Within r2SCAN+rVV10, SrInAs [Pnma, #62] is found to have a formation energy from the elements of -0.95 eV per atom. Within HSE06, NaPdF3 [P-1, #2] is found to have a computed minimum direct band gap of 2.72 eV. AgZn2BO4 [I-42m, #121] was studied in r2SCAN, where its ρ equals 6.25 g/cm³, its decomposition energy ΔEd (compound minus competing phases) equals 45 meV per atom and its crystal binding energy relative to isolated atoms equals 4.52 eV per atom. Within r2SCAN, the pyrochlore lanthanum hafnate (2 1 1) surface is found to have a surface energy of 1.88 J m⁻². Mg2MoO4 [P4122] was studied in r2SCAN+U, where its volume equals 11.3 Å³/atom. ordered Hg0.25Cd0.75S [P-43m, #215] was studied in r2SCAN+rVV10, where its highest principal lattice thermal conductivity (LTC) at 300 K from an r2SCAN phonon BTE calculation equals 2.01 W m-1 K-1. Within HSE06, HfVO4 [C2/m, #12] (temperature: 300) is found to have a fraction of the scattering of heat-carrying phonons arising from four-phonon (4ph) processes in an HSE06 Boltzmann transport calculation at 300 K of 7.9 % and a phonon mean free path at 50% cumulative lattice thermal conductivity at 300 K (BTE, HSE06) of 53.7 nm. CdAl4Sb4S [R3m] was studied in r2SCAN+rVV10, where its bulk modulus B equals 57 GPa. Within r2SCAN+rVV10, Y5Co5Ga [Cmcm] is found to have a shear elastic modulus of 29 GPa and an elastic modulus (E) of 79 GPa. Within r2SCAN, Ba2ZnSi2O7 [C2/c, #15] is found to have a bulk modulus B of 85 GPa. Sr3Cu4Ge4 [Immm, #71] was studied in r2SCAN, where its electrical resistivity of a square nanowire 8 nm wide at 300 K (r2SCAN) equals 37.5 μΩ·cm. NbV2O6 [P1, #1] was studied in r2SCAN+U, where its shear elastic modulus equals 73 GPa and its elastic modulus (E) equals 187 GPa. Within r2SCAN, chromium(II) orthosilicate [Fddd, #70] is found to have a formation energy from the elements of -2.34 eV per atom. Within r2SCAN+rVV10, gittinsite (CaZrSi2O7) is found to have a bulk modulus B of 148 GPa. When Pb2WO5 (C2/c) is measured, the band gap is 3.4 eV (powder, UV/Vis reflectance edge). Within r2SCAN, Pb2WO5 [C2/m] is found to have a computed minimum direct band gap of 3.59 eV. Within r2SCAN+U+rVV10, Ba2TiOF6 [C2/m] (remark: or more) is found to have a largest principal value of the conduction-band effective mass tensor of 50 mₑ, a smallest principal effective mass of holes of 50.00 mₑ and a maximum eigenvalue of the hole effective-mass tensor of 50 mₑ.